DFT results

tetrataenite (NiFe), applied [001]–[100] shear of +3.6% by HISS -> density of states within about 0.2 eV of the Fermi level 0.170 states/eV per atom, spin polarisation near the Fermi level 17.62 %, largest spin moment on one atom 3.327 μB, energy relative to the unstrained cell -71.92 meV/atom, shear stress 0.902 GPa [observed: unstrained Fe0.5Ni0.5 (alloy, Fm-3m): ordered moment 2.54 μB (single crystal, for Fe, 300 K, disordered, neutron scattering)]
tetragonal Ni$_4$AuGa$_3$ (space group #123) by PBEsol -> density of states within about 0.2 eV of the Fermi level 0.560 states/eV per atom, shear modulus (Hill average) 45.05 GPa, Young's modulus (Hill average) 124.8 GPa, elastic constant C11 263.8 GPa, elastic constant C12 112.7 GPa, elastic constant C13 169.4 GPa
tetragonal TiCuAg (space group #107) by HSE06 -> density of states within about 0.2 eV of the Fermi level 0.290 states/eV per atom, spin polarisation near the Fermi level 29.71 %, largest spin moment on one atom 0.582 μB
trigonal Pt$_7$Ni$_2$ (space group #162), under biaxial strain of +2.4% in the (11$\bar{2}$0) plane by r²SCAN -> density of states within about 0.2 eV of the Fermi level 0.881 states/eV per atom, spin polarisation near the Fermi level -25.92 %, largest spin moment on one atom 1.249 μB, energy relative to the unstrained cell 18.26 meV/atom, mean in-plane stress, positive in tension 7.991 GPa
tetragonal Mo$_5$CuAl$_2$ (space group #115) by HSE06 -> density of states within about 0.2 eV of the Fermi level 0.476 states/eV per atom
tetragonal TaPd$_2$Al (space group #123), under biaxial strain of +2% in the (001) plane by HISS+SOC -> density of states within about 0.2 eV of the Fermi level 0.471 states/eV per atom, mean Fermi velocity 6.461 10⁵ m/s, energy relative to the unstrained cell 6.283 meV/atom, mean in-plane stress, positive in tension 4.202 GPa
tetragonal CaAg$_2$Ge$_2$ (space group #139), ε_[110] = +2%, uniaxial by r²SCAN -> density of states within about 0.2 eV of the Fermi level 0.282 states/eV per atom, energy relative to the unstrained cell 1.541 meV/atom, uniaxial stress, positive in tension 1.142 GPa
hexagonal Ti$_5$In (space group #189), under biaxial strain of -0.5% in the (0001) plane by HSE06 -> density of states within about 0.2 eV of the Fermi level 0.557 states/eV per atom, energy relative to the unstrained cell 0.745 meV/atom, mean in-plane stress, positive in tension -1.345 GPa
tetragonal CdSnSe$_2$ (space group #123), in the CdPbSe$_2$ lattice by vdW-DF2 -> density of states within about 0.2 eV of the Fermi level 0.203 states/eV per atom, mean Fermi velocity 5.914 10⁵ m/s
tetragonal NbAuAl$_2$ (space group #123) by MS0 -> density of states within about 0.2 eV of the Fermi level 0.351 states/eV per atom, mean Fermi velocity 4.910 10⁵ m/s
orthorhombic TaVC$_2$ (space group #59) by r²SCAN -> density of states within about 0.2 eV of the Fermi level 0.448 states/eV per atom
WPtRu (space group P4/nmm) by HSE06 -> density of states within about 0.2 eV of the Fermi level 0.456 states/eV per atom
orthorhombic ordered Ta$_{0.5}$Nb$_{0.5}$P (space group #25), under biaxial strain of -0.75% in the (010) plane by PBEsol -> density of states within about 0.2 eV of the Fermi level 0.109 states/eV per atom, energy relative to the unstrained cell 1.827 meV/atom, mean in-plane stress, positive in tension -2.520 GPa
CuGaZn (space group P4/nmm) by PBEsol -> density of states within about 0.2 eV of the Fermi level 0.317 states/eV per atom, Drude plasma energy (mean over directions) 8.668 eV, Drude plasma energy (in the basal plane) 8.985 eV, Drude plasma energy (along c) 7.995 eV, resistivity times mean free path, ρλ (mean over directions) 7.967 10⁻¹⁶ Ω m², resistivity times mean free path, ρλ (in the basal plane) 7.484 10⁻¹⁶ Ω m²
tetragonal Nb$_5$Ru (space group #123), ε_[100] = +0.8%, uniaxial by mBEEF -> density of states within about 0.2 eV of the Fermi level 0.750 states/eV per atom, energy relative to the unstrained cell 0.571 meV/atom, uniaxial stress, positive in tension 1.499 GPa
orthorhombic Ba$_2$Zn$_4$Bi$_3$P (space group #21), under biaxial strain of +3% in the (001) plane by WC (remark: doubtful) -> density of states within about 0.2 eV of the Fermi level 0.265 states/eV per atom
tetragonal Fr$_2$ZnF$_5$ (space group #123), ε_[110] = +1%, uniaxial by r²SCAN+SOC (remark: doubtful: the average over energy may be far from the value at the Fermi level itself, and can even change the other way) -> density of states within about 0.2 eV of the Fermi level 0.885 states/eV per atom
WC-type molybdenum mononitride, applied [11$\bar{2}$0]–[0001] shear of +3.6% by LDA -> density of states within about 0.2 eV of the Fermi level 0.533 states/eV per atom, mean Fermi velocity 6.215 10⁵ m/s, energy relative to the unstrained cell 4.938 meV/atom, shear stress 4.845 GPa
cubic CdAl$_3$N (space group #221), in the CdSc$_3$N lattice by PBEsol -> density of states within about 0.2 eV of the Fermi level 0.545 states/eV per atom
trigonal Sn$_4$CGe$_3$ (space group #156) by PBEsol -> density of states within about 0.2 eV of the Fermi level 0.266 states/eV per atom
trigonal Ba$_2$Au (space group #164), applied [11$\bar{2}$0]–[0001] shear of +1.5% by PBEsol -> density of states within about 0.2 eV of the Fermi level 0.776 states/eV per atom, mean Fermi velocity 4.409 10⁵ m/s, energy relative to the unstrained cell 0.141 meV/atom, shear stress 0.067 GPa
Heusler MgYZn$_2$ by TM -> density of states within about 0.2 eV of the Fermi level 0.340 states/eV per atom, mean Fermi velocity 7.821 10⁵ m/s
rhombohedral Co$_3$PtGeSi$_3$ (space group #146) by optB86b-vdW -> density of states within about 0.2 eV of the Fermi level 0.454 states/eV per atom
SrLaAg2Ga2 (space group P-3m1), +2.4% uniaxial strain along [11-20] by vdW-DF-C09 -> density of states within about 0.2 eV of the Fermi level 0.772 states/eV per atom, uniaxial stress, positive in tension 1.942 GPa
hexagonal Mn$_3$Ge by HISS -> density of states within about 0.2 eV of the Fermi level 0.430 states/eV per atom, spin polarisation near the Fermi level -57.57 %, largest spin moment on one atom 4.433 μB [observed: ordered moment 2.2 μB (hexagonal, breathing kagome, for Mn, 10 K, polarized neutron diffraction)]
Cu4AgAl5 (space group P4/mmm) by HSE03 -> density of states within about 0.2 eV of the Fermi level 0.264 states/eV per atom
cubic AgIBr$_6$ (space group #225) by r²SCAN -> density of states within about 0.2 eV of the Fermi level 0.161 states/eV per atom
monoclinic Ag$_2$Sn (space group #15) by r²SCAN -> density of states within about 0.2 eV of the Fermi level 0.257 states/eV per atom
hexagonal molybdenum monoarsenide (space group #187), ε_[0001] = -3%, uniaxial by optB86b-vdW -> density of states within about 0.2 eV of the Fermi level 0.526 states/eV per atom, mean Fermi velocity 4.820 10⁵ m/s, Drude plasma energy (mean over directions) 4.782 eV, Drude plasma energy (in the basal plane) 4.592 eV, Drude plasma energy (along c) 5.139 eV, resistivity times mean free path, ρλ (mean over directions) 12.12 10⁻¹⁶ Ω m²
Ta3NbW2Ag2 (space group Pmm2), on the lattice of Ta3NbW2Ru2 by r²SCAN -> density of states within about 0.2 eV of the Fermi level 0.801 states/eV per atom
trigonal CaScCu$_2$Ge$_2$ (space group #164) by r²SCAN-L -> density of states within about 0.2 eV of the Fermi level 0.423 states/eV per atom
hexagonal Y$_3$AgAl$_3$Ge$_2$ (space group #189) by r²SCAN -> density of states within about 0.2 eV of the Fermi level 0.413 states/eV per atom